[HSE06] Ba2Hf2O9SrTi in Cmmm, no. 65 (remark: doubtful: it includes the strain energy of another functional's geometry): ΔE_mix vs. Cmmm Ba2SrTi3O9 and Cmmm Ba2SrHf3O9 = 3.865 meV atom⁻¹
[PBE] BiSSc3Se2Te3, isolated sheet: formation energy from the elements = -1.2 eV/atom
[HSE06@PBE] BiKMg in P4/nmm, no. 129, (100) facet, 12.2 Å slab: calculated Eg (direct) = 0.896 eV [experiment: bulk BiKMg (P4/nmm): band gap = 0.02 eV (single crystal, 5.2 K, scanning tunnelling spectroscopy)]
[RPBE] Se8TaV in P422, no. 89: net magnetic moment μ = 0.1 μ_B/atom
[PBE] MgSSe4Zn4 in R3m, no. 160: atomic volume = 23 Å^3/atom
[PBEsol] GeSiSn2 in P3m1, no. 156, B on the Si site (BSi) (next to 1 Ge and 3 Sn), on 1 of 8 sublattice sites (remark: doubtful): substitutional energy = 0.7 eV
[PET-OMAD-S (machine-learned potential)] As4Ga5Sb in Cm, no. 8, neutral missing As atom (VAs) (site 2 of 4), relative to the pure elements, supercell of 30 atoms: formation energy E_f = 2.9 eV
[PBEsol] wurtzite SeZn, (10-10) facet, 10.5 Å slab: conduction band minimum below the vacuum level = 4.1 eV [experiment: SeZn (F-43m): electron affinity = 4.09 eV (300 K)]
[PBEsol] RuNiAl2 in P4/mmm, (110) surface, 6.3 Å film: γ_surf = 2.2 J m-2
[PBE] body-centered cubic Nb, (001) facet, 16.5 Å slab: calculated electronic band gap = 0.0 eV [experiment: bulk Nb (Im-3m): band gap = 0 eV (a metal, no gap)]
[PBEsol] Al3As4Ga2Sb in Cm, no. 8, Mg on the Al site (MgAl) (next to 3 As and 1 Sb), on 1 of 9 sublattice sites: unit-cell edge length a = 7.077 Å, cell parameter along the b axis = 4.089 Å, c = 16.99 Å, ⟨dNN⟩ (dopant site, 4-fold coordination) = 2.609 Å, volumetric strain based on volume per atom = 0.786 %
[r2SCAN] tetragonal scheelite BiO4V, Hf on the Bi site (Hf_Bi), on 1 of 4 sublattice sites: total spin moment ms of the cell = 1 μ_B, largest on-site spin moment = 0.678 μ_B
[rVV10] PbS, (001) slab, thickness of about 12 Å, with substitution of the outermost Pb by Cd: conduction band minimum below the vacuum level = 4.9 eV
[MACE-MPA-0 (machine-learned potential)] Hg4MgS5 in I-4m2, no. 119, (100) facet, 8.3 Å slab: γ_surf = 0.2 J m-2
[PBE] HfS2Te2Zr, As on the S site (AsS) (next to 2 Hf and 1 Zr) in a sheet, on 1 of 12 sublattice sites: unit-cell edge length a = 3.814 Å, cell parameter along the b axis = 6.605 Å, out-of-plane distance between the outermost atoms = 3.478 Å, ⟨dNN⟩ (dopant site, 3-fold coordination) = 2.623 Å, relative change in area per atom = 0.946 %
[HSE06@PBE] WZ AsGa, (10-10) facet, 6.9 Å slab: conduction band minimum below the vacuum level = 3.6 eV [experiment: AsGa (F-43m): electron affinity = 4.07 eV (300 K)]
[PBEsol] MoSi4Ti in P2/c, no. 13, (001) facet, 11.8 Å slab: DOS within ~0.2 eV of EF = 0.472 states/eV per atom
[HSE06@PBE] alpha-ClCs in Pm-3m, no. 221: calculated electronic band gap = 6.7 eV [experiment: band gap = 8.3 eV (ClCs type, mostly low-temperature values)]
[BLYP] N5Sc4Y in C2/m, no. 12, neutral missing Sc atom (VSc) (site 2 of 2), relative to the pure elements, supercell of 30 atoms (remark: doubtful: it includes the strain energy of another functional's geometry): formation energy E_f = 8.8 eV
[PBEsol] HfO4Zr in P21/m, no. 11: atomic volume = 11 Å^3/atom
[PBE] B20 PtAl in P213, Zn substituting for Al, 1 in 16: unit-cell edge length a = 4.918 Å, ⟨dNN⟩ (dopant site, 7-fold coordination) = 2.673 Å, volumetric strain based on volume per atom = 0.136 %
[PBE] GaAlB4N6 in Cm, neutral N vacancy (site 4 of 6), 36-atom cell, from the pure elements: formation energy E_f = 4.3 eV
[PBE] Al2GaInO6 in R3, no. 146: electron band mass = 0.32 m0
[PBE] GeSiTi in Fdd2, no. 43, (010) facet, 4.3 Å slab (remark: doubtful: it includes the strain energy of another functional's geometry): γ_surf = 1.5 J m-2
[PBE] InN2Sc in R-3m, no. 166: hole eff. mass (directional harmonic avg.) = 0.418 m0
[PBEsol] GeN8Si4Sn in R3m, no. 160, neutral missing N atom (VN) (next to 1 Ge and 3 Si), 28 atoms per supercell: calculated largest eigenvalue gap in the neighborhood of the Fermi level = 0.477 eV, calculated energy gap between occupied and unoccupied states = 0.000 eV
[PBEsol] N3NbTiZr in Imm2, no. 44: formation energy from the elements = -1.7 eV/atom
[SevenNet-0 (machine-learned potential)] Zr2Ti2CrN5 in Immm: Voigt–Reuss–Hill shear modulus = 102.5 GPa, Hill Young's modulus EH = 270.8 GPa, Poisson's ratio (Hill) = 0.321, longitudinal sound speed in the polycrystalline material = 7.913 km/s, speed of sound (shear waves, polycrystal) = 4.061 km/s, Debye temperature from elastic constants = 614.7 K
[vdW-DF2] HfS3 in P21/m, no. 11, isolated sheet, 1-layer: ionization energy = 6.2 eV
[LDA] CdZn2Te3 in P3m1, As substituting for Te (next to 1 Cd and 3 Zn), 16.7% As: calculated energy gap between occupied and unoccupied states = 0.000 eV
[LDA] 3R-WS2 in R3m, sheet, 3 layers (remark: doubtful): conduction band minimum below the vacuum level = 4.2 eV
[PBE+U] O6V2Zn in C2, no. 5, neutral Zn on the vanadium site (Zn_V), 36 atoms per supercell: total spin moment ms of the cell = 2.999 μ_B, largest on-site spin moment = 0.744 μ_B